Calculated properties

HSE gives the (100) surface of Sc4AsTe3 [I4/mmm] (14.2 Å slab) a calculated band gap of 0.0 eV.

HSE predicts that CdRbGeAs2 [P-1] has an a-axis length of 8.466 Å, a b lattice parameter of 8.616 Å, a lattice parameter c of 8.809 Å, a density of 4.886 g/cm^3, an average nearest-neighbor distance of 2.696 Å and a minimum nearest-neighbour distance of 2.427 Å. As measured, CdRbGeAs2 (P-1) has a = 8.269, b = 8.452, c = 8.735 Å (single crystal, 173 K, single-crystal X-ray diffraction, on the paper's own axes).

r²SCAN gives the (100) surface of Ag2GeSTe2 [Cmc2_1] (13.0 Å slab) a calculated minimum direct band gap of 0.693 eV.

HSE gives Ta substituting for Mo in V2Mo2Al3 [R-3m] (1 in 8) a density of states N(E) averaged over approximately E_F ± 0.4 eV of 0.500 states/eV per atom.

r2SCAN+SOC gives the (110) surface of Ta3Nb4 [I4/mmm] (7.0 Å film) (remark: doubtful: it includes the strain energy of another functional's geometry) a surface energy per unit area of 2.4 J m⁻².

MS0 gives the neutral Rb self-interstitial in TlRbClBr [P4/mmm] (32-atom supercell) a total spin moment m_s of the cell of 0.994 μ_B and a maximum local spin moment of 0.079 μ_B.

GGA-PBEsol predicts that the (010) surface of Mg2Cd3STe4 [Cm] (9.0 Å film) has an electron affinity of 3.7 eV.

GGA-PBEsol gives ordered AgTe0.5S0.5 [Cmc2_1] a density of states N(E) averaged over approximately E_F ± 0.2 eV of 0.153 states/eV per atom.

HSE gives a film with its surfaces parallel to the (100) planes of GaAg2BaGe (ca. 9 Å thick, in the ordered crystal's own setting, outermost Ag sites occupied by Au) an electron work function of 3.6 eV.

HSE gives the (001) surface of Sn2Se3 [Pnma] (14.3 Å slab) a calculated band gap of 1.0 eV.

MACE-MPA-0 (machine-learned potential) predicts that Rh2Ta [I4_1/amd] has a heat of formation of -0.6 eV per atom.

GGA-PBEsol gives a (001) film of AgBS2 (about 9 Å thick (on the ordered crystal's own axes), with Se for the outermost S) an average nearest-neighbor distance of 2.006 Å, a geometric thickness (center to center of the outermost atoms) of 8.912 Å and a nearest-neighbor distance between a substituted site and the rest of the film of 1.879 Å.

GGA-PBEsol gives Ag substituting for In in DyCu4In [F-43m] (1 in 4) (remark: doubtful: the run may have ended in a false, metastable or unconverged electronic or spin state) a ΔE_sub of 0.2 eV.

r2SCAN+rVV10 predicts that V3SiC [Cmcm] has a heat of formation of -0.7 eV per atom.

DFT-LDA predicts that a substitutional Mo impurity in Rh [Fm-3m] (1 of 27 replaced) (remark: doubtful: it includes the strain energy of another functional's geometry) has a ΔE_sub of -1.3 eV.

GGA-PBEsol gives the (010) surface of CdPb3SSe3 [Cm] (4.2 Å slab) a valence band maximum below the vacuum level of 4.9 eV.

HSE predicts that the (11-20) surface of Al2Cu4Ti3 [P-3m1] (4.2 Å slab) has a density of states N(E) averaged over approximately E_F ± 0.2 eV of 0.274 states/eV per atom, a degree of spin polarisation around E_F of -7.58 % and a maximum local spin moment of 1.030 μ_B.

MACE-MPA-0 (machine-learned potential) predicts that Pd substituting for Sb (5-fold site) in stibnite Sb2S3 [Pnma] (1 in 16) (remark: doubtful: it includes the strain energy of another functional's geometry) has a ΔE_sub of 0.7 eV.

SCAN+rVV10 predicts that TaNb4Se4 [I4/m] (remark: doubtful: it includes the strain energy of another functional's geometry) has a formation energy referenced to the I4/m phases of Nb5Se4 and Ta5Se4 of -25.76 meV/atom.

MACE-MPA-0 (machine-learned potential) gives the (010) surface of Ni2Co3Ru2 [Cm] (8.9 Å slab) a surface energy per unit area of 2.5 J m⁻².

r²SCAN predicts that the (110) surface of IrRuZrSc [F-43m] (9.1 Å slab) has an electron work function of 4.2 eV.

GGA-PBEsol gives the (100) surface of Sn4PbS5 [I4] (18.3 Å slab) a surface energy per unit area of 0.2 J m⁻².

r²SCAN predicts that a neutral B vacancy (8-fold site) in MoScB2 [Amm2] (28-atom supercell) has a density of states N(E) averaged over approximately E_F ± 0.4 eV of 0.446 states/eV per atom.

HSE06+D3(BJ) predicts that a free-standing 2D crystal of Sc2MgBr6 [C2/m] (layer count 1) has a density of states N(E) averaged over approximately E_F ± 0.2 eV of 0.480 states/eV per atom.